First-principles data

## KGaO2 (potassium metagallate) in Pna2_1, orthorhombic
MACE-MPA-0+D3(BJ) (machine-learned potential) results
remark: without LO-TO splitting
ω_max(Γ): 730 cm^-1

## MnNi2O6 in P-31m, trigonal
r2SCAN+rVV10 results
net spin moment: 0.33 μ_B/atom

## Zr3V3C5N in P4/mmm
MACE-MPA-0 (machine-learned potential) results
polycrystalline shear modulus in the Voigt-Reuss-Hill approximation: 148.4 GPa
Young's modulus (Voigt–Reuss–Hill average): 367.9 GPa
elastic stiffness coefficient c11: 412.4 GPa
elastic stiffness coefficient c12: 177.1 GPa
elastic stiffness coefficient c13: 97.93 GPa
elastic stiffness coefficient c33: 553.4 GPa

## TaNb4Mo in Cmmm, orthorhombic, under uniaxial strain of +2% in the [100] direction
rVV10 results
calculated VBM–CBM gap: 0.00 eV

## TaNbNi in Ima2, orthorhombic
hybrid DFT (HSE06) results
calculated VBM–CBM gap: 0.00 eV

## WMo in R3, rhombohedral
vdW-DF3-opt2 results
calculated VBM–CBM gap: 0.00 eV

## Hf6CNO in P312, trigonal, under uniaxial strain of -4.5% in the [1-100] direction
DFT (r2SCAN) results
average DOS within approximately ±0.2 eV of the Fermi level: 0.620 states/eV per atom
energy difference ΔE with respect to the unstrained lattice: 28.28 meV per atom
uniaxial stress (+ tensile, − compressive): -12.68 GPa

## SrAg2Se2 in P-3m1, trigonal
GW (G0W0 from r2SCAN) results
calculated minimum direct band gap: 1.527 eV

## MnCo5 in P-62m, hexagonal
optB88-vdW results
remark: doubtful: it includes the strain energy of another functional's geometry
ΔHf: 0.04 eV/atom

## CuAu-I-type MnPd, (001) plane strained biaxially by +1%
SOGGA results
mean atomic volume: 13.9 Å³ per atom
experiment: unstrained MnPd (P4/mmm): volume 14.84 Å³/atom (diffraction)

## Ca4TeSe3 in R-3m
DFT (r2SCAN) results
mean atomic volume: 27.6 Å³ per atom

## Al2CTe in I-42d
optB88-vdW results
electron effective mass m*: 0.31 m_e

## GaAl3As2Sb2 in P3m1, trigonal, shear strain of +1.12% between the [0001] and [11-20] directions
PET-OMat-S (machine-learned potential) results
remark: without LO-TO splitting
ω_max(Γ): 353 cm^-1

## CaPbCdO2Br2 in Cm, monoclinic
mTASK results
calculated minimum direct band gap: 4.520 eV

## Ge5STe4 in R3m
DFT (r2SCAN) results
remark: without LO-TO splitting
ω_max(Γ): 290 cm^-1

## MnZnS2 in P-4m2
LDA+U results
hole effective mass (harmonic mean over directions): 0.749 m_e
polycrystalline shear modulus in the Voigt-Reuss-Hill approximation: 18.43 GPa
Young's modulus (Voigt–Reuss–Hill average): 46.55 GPa
maximum zone-centre phonon frequency ω_max of the modelled cell: 316.8 cm^-1
highest spin moment of any atom: 4.326 μ_B
Poisson's ratio (Voigt–Reuss–Hill average): 0.263